Calculated properties

Pd2ZrGa (space group Fm-3m)
functional: BEEF-vdW, with its ensemble's spread
energy of formation: -0.7 eV/atom

Cu2ZnSnS4 (copper zinc tin sulfide) (space group I-4)
functional: r²SCAN+rVV10
energy of formation: -0.6 eV/atom
measured: formation enthalpy = -467.6 kJ/mol

L12 PdAu3 (space group Pm-3m)
functional: r²SCAN+D4
energy of formation: -0.1 eV/atom
measured: PdAu3 (alloy, Fm-3m): formation enthalpy = -32 kJ/mol (298 K, direct reaction calorimetry)

wolframite InTaO4 (space group P2/c)
functional: MS2
energy of formation: -2.4 eV/atom

wurtzite cadmium(II) selenide (space group P63mc)
functional: AM05
energy of formation: -0.6 eV/atom
measured: formation enthalpy = -143.1 kJ/mol (α, 298.15 K, selected value from second and third law evaluations, vapour pressure and EMF)

stage-1 rubidium graphite
functional: r²SCAN+rVV10
energy of formation: -0.1 eV/atom
measured: formation enthalpy = -48.5 kJ/mol (from graphite and excess metal)

A15 Nb3Au
functional: HSE
energy of formation: -0.1 eV/atom

antifluorite dimagnesium silicide
functional: r²SCAN0
energy of formation: -0.2 eV/atom
measured: formation enthalpy = -63.59 kJ/mol (cubic)

clinopyroxene LiCrGe2O6 (space group P21/c)
functional: HSEsol
energy of formation: -2.0 eV/atom

CaBi2 (space group Cmcm)
functional: HSE06, corrected for spin-orbit coupling
energy of formation: -0.6 eV/atom

CsGdCdSe3 (space group Cmcm)
functional: optB86b-vdW
energy of formation: -1.4 eV/atom

jamesonite Pb4FeSb6S14
functional: r²SCAN
energy of formation: -0.4 eV/atom

rock salt dysprosium monoarsenide
functional: AM05
energy of formation: -1.5 eV/atom
measured: formation enthalpy = -78.1 kcal/mol (NaCl structure)

RbBa2P5O15 (space group Pc)
functional: vdW-DF2
energy of formation: -2.6 eV/atom

KEuPSe4 (space group P21/m)
functional: PBE0
energy of formation: -1.1 eV/atom

KH3Se2O6 (potassium trihydrogen selenite) (space group Pbcn)
functional: RPBE
energy of formation: -0.9 eV/atom
measured: formation enthalpy = -1329.1 kJ/mol (polycrystal, 298.15 K, solution calorimetry)

6H-perovskite Ba3ZnSb2O9
functional: r²SCAN+D3
energy of formation: -2.4 eV/atom

YCu2 (space group Imma)
functional: MACE-MPA-0 (a learned potential that was trained on PBE), at its own relaxed structure and not DFT's
energy of formation: -0.3 eV/atom

monoclinic CuMnO2
functional: vdW-DF3-opt2
energy of formation: -1.4 eV/atom

β-lithium gallium oxide
functional: GGA-PBE
energy of formation: -2.0 eV/atom

zinc blende cuprous fluoride
functional: rVV10
energy of formation: -0.9 eV/atom

K2Au2SnS4 (space group P-1)
functional: HSE
energy of formation: -0.8 eV/atom

FeB-type TiSi (space group Pnma)
functional: rev-vdW-DF2
energy of formation: -0.8 eV/atom
measured: formation enthalpy = -39.2 kcal/mol, or -0.85 eV/atom (orthorhombic)

rock salt zirconium mononitride
functional: PET-OMat (a learned potential that was trained on PBE), at its own relaxed structure and not DFT's
energy of formation: -1.8 eV/atom
measured: formation enthalpy = -87 kcal/mol (298 K)

NaCl-type lanthanum monoantimonide
functional: r²SCAN
energy of formation: -1.5 eV/atom
measured: formation enthalpy = -70.8 kcal/mol (NaCl type)

TlCr5Se8 (space group C2/m)
functional: rev-vdW-DF2
energy of formation: -0.5 eV/atom

L21 Cu2NiSn
functional: BLYP
energy of formation: 0.2 eV/atom
measured: Cu2NiSn (alloy, Fm-3m): formation enthalpy = -56.39 kJ/mol (298 K, tin solution drop calorimetry)

AlI3 (aluminum triiodide) (space group P21/c)
functional: r²SCAN+rVV10, corrected for spin-orbit coupling
energy of formation: -0.7 eV/atom
measured: formation enthalpy = -0.7848 eV/atom (polycrystal, 298.15 K, solution calorimetry)

LaNi12B6 (space group Cmc21)
functional: revPBE
energy of formation: -0.4 eV/atom

InBr3 (space group C2/m)
functional: optB86b-vdW
energy of formation: -0.8 eV/atom
measured: formation enthalpy = -428.8 kJ/mol (at 298 K)

1T-titanium(IV) sulfide (space group P-3m1)
functional: OFR2
energy of formation: -1.4 eV/atom
measured: formation enthalpy = -407 kJ/mol (powder, thermochemical tables of Kubaschewski et al.)

BaY2ZnO5 (space group Pnma)
functional: HSE06+D3
energy of formation: -3.1 eV/atom